First-principles data

Within hybrid DFT (HSE06), N substituting for O (site 1 of 3) in B-V2O5 [C2/c] (3.33% N) is found to have a computed widest gap near the Fermi level of 2.033 eV, a computed gap between filled and empty levels of 2.033 eV, a net spin moment of the cell of 1 μB and a largest spin moment on one atom of 0.823 μB. In the lab, undoped V2O5 (Pmmn) shows a band gap of 2.06 eV (powder, diffuse reflectance). Within r²SCAN+rVV10, FeNb2S6 [#12] is found to have a magnetic moment of 0.27 μB/atom. CaFeNiSi2 [#119] was studied in r²SCAN+rVV10, where its density of states within about 0.4 eV of the Fermi level equals 0.483 states/eV per atom. V_Pt^0 (next to 6 Se) in Nb2Pt3S8Se2 [#164] (periodic cell with 45 atoms) was studied in rMS-RPBEl (remark: doubtful: the cells may differ in a second way, such as a distortion that only some of them made, so their differences needn't come from the stated change), where its density of states within about 0.4 eV of the Fermi level equals 0.341 states/eV per atom. Within DFT-LDA, TiNiGe2 [#129] is found to have a volume of 13.8 Å³/atom. Ti_Ge^0 in TiPdGe [#187] (periodic cell with 36 atoms) was studied in optPBE-vdW, where its density of states within about 0.4 eV of the Fermi level equals 0.760 states/eV per atom. Within DFT (r2SCAN), the (001) surface of VTaO4 [P21/c] (7.5 Å film) is found to have a largest spin moment on one atom of 1.680 μB. The (100) surface of Ca2MgAsSb [Cmc21] (4.4 Å film) was studied in HSE12s+SOC, where its electron affinity equals 2.81 eV. Mg2Pb3GeSn2Se8 [#12] was studied in PET-OMat-S (machine-learned potential), where its transverse speed of sound in a polycrystal equals 2.030 km/s and its elastic Debye temperature equals 225.8 K. Within DFT (r2SCAN), the (100) facet of LaCuNiGe2 [#129] (4.2-Å-thick slab) is found to have a computed band gap of 0.00 eV. SnZnTe2 [#186] was studied in r²SCAN+D3(BJ), where its hole mass (harmonic mean over directions) equals 0.283 m_e. Pd6SnAs [#12] was studied in DFT (PBEsol), where its lattice constant a equals 7.679 Å, its lattice constant b equals 4.443 Å, its lattice constant c equals 7.611 Å, its density equals 11.31 g/cm³, its mean distance to the nearest neighbour equals 2.606 Å and its mean distance from Sn to its 14 nearest neighbours equals 2.901 Å. Within r²SCAN+D3(BJ), SnIr2O6 [#12] is found to have a formation energy of -0.98 eV/atom. Within vdW-DF3-opt1, the (101) facet of VWSi4 [#123] (8.8-Å-thick slab) is found to have a density of states within about 0.2 eV of the Fermi level of 0.616 states/eV per atom. Within DFT (PBEsol), ordered Nb3Te0.5Se0.5 [#200] is found to have a bulk modulus of 180 GPa. Co_Ir^0 in Ir2CoAl3 [#123] (24-atom cell, chemical potentials of the pure elements) was studied in r²SCAN-L (remark: doubtful: it includes the strain energy of another functional's geometry), where its formation energy equals 0.88 eV.